Relaxed structures from a DFT study of In on La's site in La2O3 (Ia-3)

They can include metastable forms and reference structures, such as a clean host or a free molecule. Learned potentials proposed many of the starting structures, and made any amorphous part.

A periodic cell (InLa63O96, charge -2), relaxed in r2SCAN:
160
Lattice="-11.3787 -11.3787 0 -11.3787 0 -11.3787 0 -11.3787 -11.3787" pbc="T T T"
O -13.049 -12.911 -21.461
O -15.903 -15.473 -21.286
O -18.506 -18.194 -21.146
La -14.552 -17.067 -19.905
La -13.899 -11.335 -19.925
La -17.061 -14.216 -19.58
La -11.403 -8.526 -19.591
O -18.521 -15.903 -18.646
O -15.606 -12.532 -18.643
O -9.917 -10.213 -18.648
O -18.238 -21.153 -18.528
O -15.904 -18.649 -18.511
O -12.522 -12.957 -18.488
O -21.168 -18.505 -18.208
O -15.477 -15.597 -18.218
O -12.955 -9.911 -18.146
La -17.063 -17.06 -17.06
La -11.373 -17.062 -17.058
La -19.919 -14.548 -17.071
La -14.216 -13.876 -17.065
La -11.376 -11.371 -17.07
La -5.709 -11.374 -17.079
La -8.549 -8.85 -17.072
La -14.213 -19.576 -17.036
O -15.524 -21.284 -15.944
O -18.659 -18.514 -15.914
O -12.957 -15.588 -15.905
O -9.781 -12.84 -15.899
O -15.498 -9.904 -15.901
O -12.514 -18.611 -15.604
O -18.224 -15.471 -15.601
O -15.906 -12.95 -15.603
O -10.22 -9.78 -15.596
O -12.549 -7.266 -15.596
O -15.599 -18.218 -15.467
O -21.301 -15.913 -15.494
O -9.91 -15.892 -15.486
O -12.841 -12.525 -15.463
O -7.174 -10.214 -15.492
La -17.084 -19.914 -14.559
La -11.38 -14.213 -14.551
La -13.873 -17.06 -14.207
La -19.59 -17.048 -14.226
La -14.559 -11.367 -14.223
La -8.87 -11.372 -14.223
La -3.183 -11.35 -14.237
La -13.91 -5.681 -14.218
La -11.331 -19.923 -13.899
La -17.058 -14.211 -13.888
La -5.688 -14.213 -13.9
La -11.386 -8.524 -13.897
O -13.057 -21.285 -13.285
O -15.595 -15.899 -12.96
O -18.473 -12.525 -12.958
O -7.173 -12.548 -12.979
O -12.849 -10.209 -12.963
O -9.92 -6.848 -12.976
O -9.903 -18.114 -12.925
O -21.407 -13.162 -12.947
O -4.637 -9.817 -12.853
O -6.866 -7.265 -12.853
O -12.537 -15.444 -12.833
O -10.231 -12.95 -12.838
O -15.91 -9.775 -12.846
O -12.55 -4.111 -12.843
O -12.953 -18.452 -12.498
O -18.628 -15.612 -12.542
O -7.271 -15.586 -12.534
O -15.464 -12.829 -12.533
O -4.114 -12.845 -12.539
O -9.807 -9.91 -12.538
O -12.976 -7.154 -12.544
La -8.528 -19.569 -11.396
La -17.065 -17.074 -11.391
La -11.376 -17.059 -11.364
La -5.686 -17.046 -11.369
La -14.226 -14.546 -11.371
La -19.908 -13.916 -11.365
La -8.543 -13.89 -11.378
La -17.077 -11.364 -11.377
La -11.391 -11.37 -11.378
La -5.698 -11.384 -11.387
La -14.235 -8.852 -11.378
La -2.829 -8.859 -11.431
La -8.542 -8.201 -11.386
La -11.386 -5.684 -11.383
La -14.213 -3.151 -11.369
In -11.336 -0.132 -11.247
O -9.786 -15.58 -10.196
O -12.97 -12.828 -10.22
O -18.641 -9.898 -10.207
O -7.308 -9.918 -10.227
O -4.134 -7.153 -10.241
O -15.48 -7.144 -10.213
O -9.799 -4.276 -10.228
O -10.216 -18.632 -9.897
O -15.918 -15.49 -9.917
O -6.872 -12.982 -9.91
O -18.18 -12.935 -9.908
O -12.548 -9.786 -9.92
O -10.23 -7.292 -9.922
O -12.856 -15.884 -9.768
O -9.93 -12.525 -9.8
O -4.292 -10.256 -9.804
O -15.602 -10.199 -9.788
O -7.162 -6.852 -9.806
O -12.848 -4.577 -9.805
O -1.415 -9.561 -9.746
O -9.851 -1.308 -9.676
La -11.384 -14.214 -8.856
La -17.073 -8.521 -8.855
La -5.693 -8.547 -8.887
La -11.399 -2.853 -8.842
La -8.863 -17.061 -8.529
La -19.601 -11.377 -8.549
La -13.908 -11.371 -8.533
La -8.213 -11.38 -8.539
La -8.872 -5.698 -8.542
La -3.183 -5.71 -8.545
La -11.392 -8.53 -8.204
La -5.694 -2.845 -8.21
O -15.616 -12.537 -7.284
O -9.931 -10.221 -7.308
O -12.846 -6.84 -7.261
O -1.477 -6.828 -7.254
O -7.158 -4.536 -7.281
O -10.225 -15.473 -7.152
O -12.568 -12.968 -7.168
O -6.859 -9.795 -7.171
O -4.543 -7.284 -7.16
O -10.214 -4.121 -7.144
O -7.271 -12.84 -6.851
O -12.988 -9.903 -6.86
O -9.803 -7.157 -6.857
O -4.113 -4.24 -6.857
O -7.283 -1.461 -6.857
La -14.238 -13.897 -5.691
La -11.396 -11.381 -5.69
La -5.688 -11.368 -5.702
La -8.552 -8.878 -5.698
La -2.853 -8.2 -5.681
La -5.699 -5.695 -5.694
La -0.013 -5.677 -5.688
La -8.535 -3.171 -5.7
O -9.834 -12.855 -4.603
O -7.293 -7.156 -4.536
O -1.613 -4.236 -4.535
O -10.256 -9.803 -4.306
O -4.564 -1.596 -4.257
O -7.148 -10.234 -4.15
O -6.847 -4.101 -4.238
O -12.866 -12.546 -4.121
O -4.25 -6.848 -4.098
La -11.376 -14.211 -3.166
La -5.727 -8.538 -3.173
La -8.849 -11.403 -2.843
La -8.202 -5.675 -2.836
O -4.234 -4.522 -1.589
O -9.457 -9.696 -1.476
O -6.817 -7.23 -1.461

A periodic cell (InLa63O96, charge -2), relaxed in r2SCAN:
160
Lattice="-11.3787 -11.3787 0 -11.3787 0 -11.3787 0 -11.3787 -11.3787" pbc="T T T"
O -15.922 -15.5 -21.295
O -13.209 -12.996 -21.344
O -18.514 -18.218 -21.163
La -14.551 -17.068 -19.913
La -13.915 -11.366 -19.899
La -17.047 -14.222 -19.58
La -11.384 -8.561 -19.614
O -18.516 -15.912 -18.651
O -15.614 -12.534 -18.615
O -9.908 -10.209 -18.642
O -18.222 -21.151 -18.515
O -15.905 -18.648 -18.513
O -12.515 -12.959 -18.459
O -21.166 -18.532 -18.241
O -15.47 -15.599 -18.219
O -12.938 -9.901 -18.185
La -17.057 -17.056 -17.055
La -11.374 -17.065 -17.064
La -19.918 -14.555 -17.072
La -14.214 -13.883 -17.054
La -17.078 -11.39 -17.054
La -11.371 -11.373 -17.07
La -8.536 -8.85 -17.071
La -14.215 -19.576 -17.044
O -15.499 -21.287 -15.921
O -18.655 -18.508 -15.903
O -12.953 -15.592 -15.9
O -9.775 -12.84 -15.901
O -15.49 -9.915 -15.911
O -12.525 -18.621 -15.605
O -18.218 -15.464 -15.596
O -15.899 -12.958 -15.587
O -10.205 -9.784 -15.595
O -12.544 -7.285 -15.612
O -15.597 -18.216 -15.468
O -21.294 -15.945 -15.524
O -9.906 -15.899 -15.488
O -12.833 -12.526 -15.456
O -7.154 -10.21 -15.485
La -17.07 -19.907 -14.552
La -11.369 -14.215 -14.551
La -13.875 -17.061 -14.21
La -19.58 -17.029 -14.211
La -14.548 -11.369 -14.217
La -8.852 -11.372 -14.226
La -3.168 -11.365 -14.227
La -13.9 -5.689 -14.229
La -11.343 -19.92 -13.899
La -17.06 -14.207 -13.871
La -5.683 -14.22 -13.904
La -11.373 -8.525 -13.899
O -13.008 -21.344 -13.183
O -21.247 -13.318 -13.081
O -15.585 -15.9 -12.955
O -18.446 -12.492 -12.951
O -7.155 -12.543 -12.969
O -12.831 -10.214 -12.96
O -9.905 -6.851 -12.978
O -9.903 -18.155 -12.941
O -12.546 -4.124 -12.86
O -12.525 -15.454 -12.836
O -10.21 -12.956 -12.839
O -15.889 -9.769 -12.846
O -4.601 -9.805 -12.839
O -6.848 -7.261 -12.848
O -12.966 -7.162 -12.555
O -12.958 -18.465 -12.502
O -18.601 -15.61 -12.514
O -7.272 -15.599 -12.545
O -15.448 -12.831 -12.527
O -4.115 -12.848 -12.544
O -9.788 -9.913 -12.539
La -8.541 -19.601 -11.398
La -17.054 -17.069 -11.38
La -11.371 -17.065 -11.373
La -14.214 -14.548 -11.371
La -8.523 -13.895 -11.377
La -17.066 -11.366 -11.37
La -11.371 -11.372 -11.377
La -5.679 -11.381 -11.379
In -0.234 -11.447 -11.433
La -14.219 -8.853 -11.377
La -2.832 -8.857 -11.411
La -8.53 -8.197 -11.384
La -11.379 -5.679 -11.386
La -14.22 -3.174 -11.372
La -19.913 -13.907 -11.348
O -9.778 -15.592 -10.208
O -12.953 -12.833 -10.219
O -18.64 -9.902 -10.209
O -7.29 -9.917 -10.22
O -15.481 -7.153 -10.216
O -4.111 -7.153 -10.218
O -9.799 -4.28 -10.228
O -10.216 -18.648 -9.913
O -15.9 -15.487 -9.909
O -6.848 -12.974 -9.91
O -18.151 -12.928 -9.896
O -12.53 -9.792 -9.917
O -1.246 -9.754 -9.898
O -10.219 -7.296 -9.919
O -12.84 -15.892 -9.773
O -9.91 -12.534 -9.797
O -15.586 -10.197 -9.78
O -4.261 -10.223 -9.793
O -7.153 -6.851 -9.798
O -12.848 -4.604 -9.82
O -9.814 -1.336 -9.616
La -11.371 -14.219 -8.857
La -17.069 -8.532 -8.854
La -5.691 -8.54 -8.87
La -11.405 -2.831 -8.854
La -8.853 -17.074 -8.542
La -19.596 -11.393 -8.545
La -13.894 -11.373 -8.531
La -8.199 -11.384 -8.531
La -8.873 -5.693 -8.541
La -3.173 -5.701 -8.536
La -11.383 -8.53 -8.2
La -5.688 -2.842 -8.204
O -15.6 -12.539 -7.277
O -9.918 -10.219 -7.299
O -1.465 -6.864 -7.29
O -12.845 -6.844 -7.263
O -7.156 -4.536 -7.281
O -10.215 -15.492 -7.164
O -12.551 -12.97 -7.165
O -6.848 -9.802 -7.155
O -4.538 -7.279 -7.156
O -10.226 -4.125 -7.147
O -7.266 -12.852 -6.854
O -12.982 -9.903 -6.859
O -4.106 -4.236 -6.851
O -9.797 -7.16 -6.848
O -7.262 -1.462 -6.838
La -11.381 -17.08 -5.708
La -14.222 -13.898 -5.686
La -17.067 -11.37 -5.696
La -11.385 -11.38 -5.684
La -8.545 -8.882 -5.686
La -2.849 -8.209 -5.694
La -5.692 -5.693 -5.693
La -8.537 -3.171 -5.711
O -9.823 -12.846 -4.633
O -1.605 -4.257 -4.56
O -7.282 -7.159 -4.538
O -10.242 -9.8 -4.276
O -6.851 -4.104 -4.24
O -4.546 -1.595 -4.246
O -12.856 -12.54 -4.119
O -7.158 -10.237 -4.12
O -4.24 -6.859 -4.109
La -11.359 -14.233 -3.18
La -5.711 -8.545 -3.177
La -8.869 -11.427 -2.816
La -8.203 -5.688 -2.846
O -4.243 -4.543 -1.607
O -6.838 -7.265 -1.47
O -9.631 -9.806 -1.336
La -5.687 -5.693 -0.005

A periodic cell (InLa31O48, charge +2), relaxed in HSE06 with forces of up to 0.20 eV/Å left:
80
Lattice="0 0 -11.3787 0 11.3787 0 11.3787 0 0" pbc="T T T"
La 8.501 2.519 -11.376
La 3.078 8.714 -11.351
La 2.816 3.167 -11.348
O 1.331 10.291 -10.581
O 9.87 10.081 -10.354
O 4.137 1.471 -10.211
O 7.289 4.226 -10.213
O 1.611 7.178 -10.205
O 10.285 1.614 -9.956
O 1.165 4.141 -9.904
O 6.849 7.289 -9.934
O 4.513 9.796 -9.873
O 7.172 1.171 -9.809
O 4.23 4.532 -9.806
O 9.933 6.946 -9.78
La 11.368 8.543 -8.987
La 5.709 2.87 -8.871
La 8.899 0.007 -8.548
La 3.268 0.077 -8.506
La 2.518 5.699 -8.516
La 8.207 5.706 -8.531
La 0.028 2.843 -8.198
La 5.7 8.523 -8.176
O 1.478 1.076 -7.304
O 9.924 4.52 -7.298
O 7.173 10.222 -7.278
O 4.508 1.543 -7.177
O 6.86 4.116 -7.164
O 4.217 6.87 -7.247
O 1.15 7.32 -7.184
O 10.265 9.799 -7.228
O 9.837 1.444 -6.851
O 7.283 7.152 -6.853
O 1.588 4.204 -6.84
O 4.08 9.936 -6.842
La 2.839 2.498 -5.663
La 8.537 3.168 -5.704
La 0.003 5.685 -5.723
La 5.689 5.68 -5.693
La 2.834 8.206 -5.664
La 8.549 8.877 -5.737
La 0.014 11.361 -5.673
La 5.698 11.353 -5.671
O 7.266 1.444 -4.532
O 4.109 4.191 -4.542
O 9.838 7.185 -4.512
O 6.865 9.775 -4.256
O 1.587 9.911 -4.28
O 1.173 1.575 -4.195
O 10.21 4.105 -4.24
O 4.504 7.244 -4.238
O 7.157 4.518 -4.109
O 1.436 6.846 -4.107
O 9.92 10.187 -4.134
O 4.184 1.133 -4.047
La 5.697 2.836 -3.179
La 11.297 8.454 -3.212
La 3.173 5.635 -2.868
La 8.86 5.669 -2.857
La 8.194 11.35 -2.855
La 2.513 0.075 -2.759
La 5.708 8.505 -2.564
La 11.348 2.849 -2.496
O 1.445 4.499 -1.573
O 7.184 6.865 -1.595
O 4.188 10.158 -1.575
O 9.893 1.082 -1.55
O 6.856 1.571 -1.461
O 4.506 4.062 -1.468
O 10.232 7.269 -1.463
O 9.786 4.218 -1.167
O 4.161 7.084 -1.209
O 7.236 9.909 -1.187
O 1.383 1.415 -1.029
O 1.097 9.907 -0.647
La 5.71 0.013 -0.008
In 11.116 0.281 -0.01
La 5.727 5.647 -0.026
La 0.002 5.676 -0.004
La 8.531 8.245 -0.037

A periodic cell (InLa31O48), relaxed in HSE06:
80
Lattice="0 0 -11.3787 0 11.3787 0 11.3787 0 0" pbc="T T T"
La 8.581 2.445 -11.36
La 2.825 3.159 -11.352
O 9.884 9.972 -10.37
O 4.142 1.474 -10.213
O 7.295 4.217 -10.222
O 1.578 7.195 -10.232
O 10.365 1.494 -9.974
O 1.165 4.142 -9.908
O 6.857 7.287 -9.93
O 4.485 9.805 -9.926
O 1.405 10.367 -9.888
O 7.193 1.149 -9.8
O 4.23 4.53 -9.786
O 9.921 6.894 -9.809
La 5.71 2.852 -8.871
La 0.02 8.582 -8.936
La 3.159 0.026 -8.555
La 8.932 11.358 -8.584
La 2.507 5.711 -8.531
La 8.207 5.702 -8.546
La 0.027 2.826 -8.222
La 5.676 8.544 -8.211
O 9.926 4.52 -7.29
O 4.222 6.861 -7.266
O 7.161 10.219 -7.299
O 1.472 1.166 -7.239
O 4.528 1.595 -7.151
O 6.861 4.117 -7.158
O 1.157 7.296 -7.165
O 10.228 9.798 -7.198
O 9.806 1.456 -6.895
O 1.593 4.23 -6.851
O 7.262 7.156 -6.864
O 4.09 9.925 -6.861
La -0.001 -0.001 -5.693
La 5.688 0.001 -5.693
La 2.849 2.509 -5.669
La 8.542 3.17 -5.704
La 0 5.689 -5.692
La 5.689 5.689 -5.691
La 2.832 8.208 -5.68
La 8.527 8.868 -5.713
O 7.287 1.451 -4.522
O 4.114 4.222 -4.52
O 9.784 7.147 -4.533
O 1.571 9.923 -4.488
O 1.147 1.579 -4.186
O 10.219 4.081 -4.219
O 4.515 7.263 -4.226
O 6.846 9.784 -4.235
O 4.215 1.158 -4.085
O 7.154 4.516 -4.117
O 1.45 6.859 -4.092
O 9.905 10.212 -4.145
La 5.699 2.834 -3.173
La 11.349 8.553 -3.162
La 8.869 5.668 -2.854
La 2.444 0.021 -2.799
La 3.17 5.676 -2.837
La 8.218 11.349 -2.828
La 5.667 8.527 -2.513
La 11.357 2.796 -2.448
O 1.454 4.485 -1.574
O 7.146 6.847 -1.596
O 4.183 10.229 -1.582
O 9.971 1.011 -1.496
O 6.892 1.571 -1.459
O 4.519 4.09 -1.455
O 10.211 7.236 -1.476
O 1.011 9.884 -1.408
O 9.798 4.183 -1.152
O 4.081 7.162 -1.162
O 7.233 9.905 -1.169
O 1.492 1.406 -1.013
In -0.001 0.001 -0.001
La 5.688 0.001 -0.002
La 5.687 5.688 -0.003
La 11.377 5.689 -0.002
La 8.551 8.219 -0.031
La 2.795 8.932 -0.024

A periodic cell (InLa31O48, charge -1, net moment 1 μB), relaxed in HSE06 with forces of up to 0.12 eV/Å left:
80
Lattice="0 0 -11.3787 0 11.3787 0 11.3787 0 0" pbc="T T T"
In 0.006 0.011 -11.37
La 5.698 0.007 -11.371
La 2.838 3.167 -11.368
La 0.007 5.698 -11.373
La 5.694 5.692 -11.373
La 8.555 8.225 -11.377
La 2.818 8.903 -11.37
O 4.126 1.476 -10.206
O 7.283 4.23 -10.214
O 1.586 7.16 -10.216
O 9.749 9.888 -10.175
O 10.207 1.625 -9.889
O 1.174 4.127 -9.903
O 6.857 7.276 -9.913
O 4.545 9.813 -9.903
O 7.16 1.164 -9.791
O 4.235 4.54 -9.78
O 9.917 6.843 -9.799
O 1.491 10.205 -9.751
La 5.701 2.851 -8.87
La -0.001 8.575 -8.892
La 8.902 0.008 -8.56
La 3.167 0.012 -8.542
La 2.51 5.704 -8.527
La 8.208 5.692 -8.534
La 0.012 2.837 -8.212
La 5.7 8.547 -8.197
O 1.476 1.173 -7.252
O 9.924 4.531 -7.267
O 4.234 6.859 -7.266
O 7.16 10.229 -7.267
O 4.54 1.598 -7.143
O 6.858 4.112 -7.146
O 1.162 7.284 -7.149
O 10.231 9.806 -7.142
O 9.812 1.476 -6.835
O 1.597 4.236 -6.839
O 7.277 7.157 -6.847
O 4.111 9.923 -6.848
La 0.006 0.007 -5.682
La 5.692 0.006 -5.683
La 2.852 2.511 -5.677
La 8.546 3.183 -5.68
La 0.005 5.697 -5.686
La 5.696 5.694 -5.683
La 2.843 8.208 -5.687
La 8.54 8.878 -5.69
O 7.277 1.466 -4.522
O 4.111 4.234 -4.52
O 9.793 7.153 -4.529
O 1.58 9.918 -4.536
O 1.164 1.586 -4.219
O 10.228 4.11 -4.22
O 4.532 7.278 -4.223
O 6.851 9.794 -4.226
O 4.229 1.163 -4.096
O 7.157 4.531 -4.101
O 1.466 6.857 -4.102
O 9.914 10.219 -4.115
La 5.691 2.844 -3.171
La 0.002 8.554 -3.155
La 2.487 0 -2.803
La 8.224 0.002 -2.823
La 3.182 5.701 -2.831
La 8.879 5.69 -2.84
La 0.009 2.819 -2.478
La 5.69 8.54 -2.5
O 9.89 1.203 -1.626
O 1.476 4.544 -1.567
O 7.153 6.85 -1.585
O 4.237 10.232 -1.572
O 6.843 1.581 -1.462
O 4.531 4.112 -1.457
O 10.218 7.263 -1.464
O 1.204 9.749 -1.492
O 1.624 1.491 -1.172
O 4.111 7.161 -1.15
O 7.263 9.915 -1.16
O 9.806 4.236 -1.148
La 8.572 2.488 0

A periodic cell (InLa31O48, charge -2), relaxed in HSE06 with forces of up to 0.11 eV/Å left:
80
Lattice="0 0 -11.3787 0 11.3787 0 11.3787 0 0" pbc="T T T"
La 5.699 0.007 -11.367
La 0.012 5.698 -11.374
La 5.697 5.692 -11.376
La 8.545 8.217 -11.348
La 2.844 8.862 -11.342
O 4.1 1.474 -10.209
O 7.26 4.232 -10.219
O 1.591 7.114 -10.214
O 9.578 9.777 -9.978
O 1.171 4.101 -9.905
O 6.843 7.255 -9.904
O 4.601 9.808 -9.892
O 7.115 1.166 -9.785
O 10.028 1.778 -9.791
O 4.239 4.543 -9.784
O 9.912 6.786 -9.797
O 1.593 10.022 -9.594
La 5.683 2.842 -8.87
La 11.35 8.553 -8.849
La 8.861 0.036 -8.534
La 2.51 5.687 -8.537
La 8.203 5.678 -8.536
La 3.176 11.364 -8.537
La 11.365 2.841 -8.205
La 5.724 8.551 -8.192
O 1.474 1.171 -7.277
O 9.912 4.54 -7.251
O 4.24 6.855 -7.276
O 7.156 10.238 -7.241
O 4.543 1.595 -7.138
O 6.854 4.102 -7.14
O 1.157 7.259 -7.147
O 10.237 9.805 -7.092
O 9.806 1.488 -6.78
O 1.593 4.24 -6.836
O 7.285 7.151 -6.836
O 4.129 9.912 -6.837
La 0.005 0.011 -5.681
La 5.693 0.003 -5.681
La 2.842 2.511 -5.694
La 8.548 3.188 -5.656
La 0.002 5.698 -5.686
La 5.692 5.691 -5.687
La 2.841 8.203 -5.703
La 8.549 8.885 -5.677
O 1.582 9.913 -4.593
O 7.257 1.475 -4.535
O 4.101 4.241 -4.524
O 9.79 7.154 -4.533
O 1.165 1.592 -4.265
O 10.237 4.135 -4.224
O 4.542 7.287 -4.229
O 6.848 9.791 -4.225
O 4.231 1.158 -4.12
O 7.15 4.542 -4.092
O 1.474 6.843 -4.124
O 9.917 10.222 -4.089
La 5.676 2.842 -3.176
La 0.03 8.544 -3.163
La 8.216 0.03 -2.832
La 3.187 5.726 -2.828
La 8.886 5.702 -2.831
La 2.529 11.35 -2.824
La 0.038 2.846 -2.518
La 5.701 8.549 -2.493
O 9.78 1.399 -1.796
O 1.487 4.6 -1.572
O 7.154 6.847 -1.588
O 1.402 9.577 -1.605
O 4.288 10.239 -1.574
O 6.787 1.584 -1.467
O 4.541 4.129 -1.468
O 10.221 7.29 -1.461
O 1.777 1.59 -1.352
O 7.29 9.918 -1.157
O 9.804 4.286 -1.142
O 4.137 7.157 -1.14
La 8.551 2.53 -0.028
La 2.842 3.174 -0.016
In 11.361 11.373 -0.013

A periodic cell (InLa31O48, charge +1, net moment 1 μB), relaxed in HSE06:
80
Lattice="0 0 -11.3787 0 11.3787 0 11.3787 0 0" pbc="T T T"
La 8.553 2.476 -11.365
La 2.823 3.165 -11.356
O 9.858 9.996 -10.342
O 4.145 1.47 -10.218
O 7.294 4.217 -10.224
O 1.592 7.2 -10.219
O 1.382 10.405 -10.137
O 10.341 1.531 -9.974
O 1.168 4.143 -9.906
O 6.852 7.284 -9.928
O 4.486 9.793 -9.91
O 7.189 1.155 -9.809
O 4.232 4.53 -9.792
O 9.929 6.909 -9.791
La 11.37 8.555 -8.956
La 5.715 2.857 -8.877
La 8.917 11.367 -8.567
La 3.207 0.056 -8.546
La 2.513 5.709 -8.525
La 8.206 5.695 -8.541
La 0.025 2.833 -8.216
La 5.684 8.531 -8.195
O 1.476 1.124 -7.273
O 9.924 4.521 -7.291
O 4.22 6.866 -7.256
O 7.163 10.219 -7.292
O 4.511 1.565 -7.177
O 6.856 4.11 -7.159
O 1.15 7.307 -7.167
O 10.244 9.795 -7.207
O 9.821 1.451 -6.876
O 7.274 7.15 -6.86
O 4.082 9.935 -6.861
O 1.592 4.219 -6.849
La 2.845 2.507 -5.675
La 8.542 3.168 -5.705
La 0.003 5.683 -5.702
La 5.688 5.687 -5.692
La 2.833 8.215 -5.672
La 8.532 8.869 -5.722
La 0.008 11.369 -5.685
La 5.695 11.37 -5.689
O 7.279 1.448 -4.526
O 4.112 4.209 -4.531
O 9.815 7.172 -4.51
O 1.576 9.919 -4.381
O 1.163 1.58 -4.2
O 10.214 4.097 -4.225
O 4.507 7.257 -4.231
O 6.854 9.783 -4.245
O 4.205 1.151 -4.077
O 7.155 4.517 -4.114
O 1.441 6.861 -4.093
O 9.912 10.198 -4.141
La 5.701 2.837 -3.177
La 11.317 8.508 -3.175
La 3.171 5.662 -2.851
La 2.491 0.063 -2.79
La 8.864 5.666 -2.85
La 8.213 11.346 -2.84
La 11.36 2.819 -2.47
La 5.689 8.515 -2.54
O 1.451 4.497 -1.576
O 7.155 6.852 -1.597
O 4.188 10.199 -1.58
O 9.95 1.032 -1.509
O 6.885 1.571 -1.462
O 4.514 4.082 -1.463
O 10.217 7.243 -1.467
O 9.799 4.193 -1.157
O 4.109 7.138 -1.176
O 0.983 9.892 -1.192
O 7.235 9.905 -1.178
O 1.468 1.427 -1.051
La 5.704 0.008 -0.009
In 11.265 0.121 -0.01
La 0.003 5.681 -0.002
La 5.704 5.67 -0.013
La 8.542 8.228 -0.03
La 2.927 8.839 -0.007

A periodic cell (InLa31O48, charge +2), relaxed in DD-RSH-CAM with forces of up to 0.19 eV/Å left:
80
Lattice="0 0 -11.3787 0 11.3787 0 11.3787 0 0" pbc="T T T"
La 2.817 3.168 -11.344
La 3.077 8.727 -11.34
O 1.32 10.285 -10.572
O 9.872 10.087 -10.35
O 4.145 1.471 -10.208
O 7.285 4.221 -10.216
O 1.603 7.186 -10.202
O 10.285 1.6 -9.965
O 1.17 4.145 -9.904
O 6.852 7.285 -9.939
O 4.509 9.799 -9.869
O 7.171 1.175 -9.816
O 4.228 4.531 -9.814
O 9.93 6.944 -9.793
La 11.349 8.539 -8.991
La 5.711 2.879 -8.88
La 8.9 0.01 -8.548
La 3.282 0.089 -8.49
La 2.517 5.705 -8.519
La 8.198 5.699 -8.537
La 0.022 2.843 -8.201
La 5.703 8.515 -8.174
O 1.483 1.087 -7.299
O 9.921 4.516 -7.3
O 7.17 10.218 -7.276
O 4.517 1.545 -7.173
O 6.864 4.115 -7.162
O 4.217 6.872 -7.244
O 1.149 7.31 -7.186
O 10.256 9.807 -7.227
O 9.838 1.446 -6.858
O 1.584 4.204 -6.851
O 7.28 7.147 -6.858
O 4.1 9.94 -6.839
La 2.843 2.504 -5.665
La 8.543 3.175 -5.697
La -0.001 5.672 -5.731
La 5.687 5.676 -5.694
La 2.839 8.202 -5.671
La 8.54 8.88 -5.737
La 0.01 11.371 -5.674
La 5.71 11.359 -5.664
O 7.266 1.449 -4.523
O 4.107 4.196 -4.531
O 9.83 7.17 -4.519
O 1.579 9.91 -4.274
O 1.183 1.576 -4.196
O 10.207 4.108 -4.234
O 4.503 7.244 -4.237
O 6.864 9.782 -4.249
O 4.184 1.141 -4.05
O 7.154 4.519 -4.11
O 1.436 6.84 -4.125
O 9.916 10.183 -4.144
La 5.699 2.839 -3.18
La 11.284 8.437 -3.242
La 3.181 5.647 -2.862
La 8.857 5.659 -2.85
La 8.196 11.355 -2.853
La 2.518 0.076 -2.769
La 5.707 8.505 -2.556
La 11.351 2.842 -2.49
O 1.448 4.493 -1.573
O 7.181 6.867 -1.592
O 4.183 10.154 -1.567
O 9.901 1.075 -1.532
O 6.859 1.569 -1.461
O 4.502 4.07 -1.467
O 10.232 7.264 -1.471
O 9.795 4.212 -1.169
O 4.161 7.096 -1.195
O 7.236 9.911 -1.191
O 1.377 1.406 -1.035
O 1.1 9.92 -0.618
La 5.712 0.014 -0.013
In 11.123 0.275 -0.006
La 8.499 2.515 -0.003
La 5.728 5.645 -0.025
La 0.007 5.671 -0.008
La 8.528 8.239 -0.045

A periodic cell (InLa31O48), relaxed in DD-RSH-CAM:
80
Lattice="0 0 -11.3787 0 11.3787 0 11.3787 0 0" pbc="T T T"
La 8.582 2.438 -11.361
La 2.825 3.163 -11.352
O 9.893 9.977 -10.37
O 4.144 1.474 -10.21
O 7.292 4.217 -10.22
O 1.573 7.197 -10.23
O 10.366 1.485 -9.979
O 1.167 4.144 -9.909
O 6.859 7.284 -9.93
O 4.482 9.81 -9.925
O 1.401 10.367 -9.897
O 7.194 1.152 -9.805
O 4.229 4.528 -9.789
O 9.92 6.897 -9.814
La 5.711 2.852 -8.876
La 0.018 8.584 -8.943
La 3.163 0.026 -8.555
La 8.939 11.361 -8.586
La 2.501 5.711 -8.531
La 8.203 5.702 -8.547
La 0.027 2.825 -8.219
La 5.676 8.544 -8.206
O 9.925 4.518 -7.287
O 4.222 6.863 -7.263
O 7.162 10.216 -7.295
O 1.472 1.168 -7.238
O 4.525 1.592 -7.152
O 6.863 4.12 -7.158
O 1.16 7.293 -7.166
O 10.226 9.803 -7.199
O 9.811 1.457 -6.898
O 1.59 4.23 -6.854
O 7.259 7.156 -6.866
O 4.094 9.925 -6.863
La 5.688 0.001 -5.694
La 2.849 2.504 -5.669
La 8.542 3.175 -5.704
La 0 5.689 -5.692
La 5.689 5.689 -5.691
La 2.832 8.203 -5.681
La 8.528 8.873 -5.713
La -0.001 11.377 -5.693
O 7.284 1.451 -4.52
O 4.117 4.222 -4.518
O 9.788 7.147 -4.53
O 1.567 9.922 -4.484
O 1.149 1.574 -4.185
O 10.216 4.085 -4.218
O 4.512 7.26 -4.226
O 6.849 9.788 -4.235
O 4.214 1.161 -4.089
O 7.154 4.513 -4.119
O 1.451 6.861 -4.096
O 9.905 10.21 -4.148
La 5.699 2.833 -3.179
La 11.348 8.555 -3.165
La 8.874 5.668 -2.854
La 2.436 0.019 -2.797
La 3.174 5.676 -2.837
La 8.215 11.348 -2.828
La 5.668 8.527 -2.509
La 11.359 2.794 -2.441
O 1.455 4.482 -1.569
O 7.147 6.849 -1.593
O 4.182 10.226 -1.578
O 9.976 1.01 -1.487
O 6.896 1.567 -1.46
O 4.517 4.093 -1.455
O 10.209 7.234 -1.475
O 1.01 9.893 -1.403
O 9.802 4.182 -1.154
O 4.085 7.163 -1.166
O 7.231 9.905 -1.171
O 1.483 1.402 -1.012
In -0.001 0.001 -0.001
La 5.687 0.002 -0.002
La 5.686 5.688 -0.002
La 11.377 5.689 -0.001
La 8.552 8.216 -0.032
La 2.793 8.939 -0.021
